According to r2SCAN meta-GGA, Heusler Ru2NbAl has an E_form of the lowest-energy stoichiometric antisite pair of 1.15 eV.
At the r2SCAN meta-GGA level, a SnIrO4(100) slab (#65) shows a WF of 5.81 eV.
At the r2SCAN meta-GGA level, a Ni3SiB(31-1) slab (#12) (spin polarization neglected) shows a γ_surf of 1.54 J/m^2.
According to an estimate of Ce³⁺'s light (PBEsol ΔSCF and a learned potential's force constants, scaled to measurement), Ca2SiS4 (#62) has an estimated Ce³⁺ 5d→4f emission energy of 2.42 eV.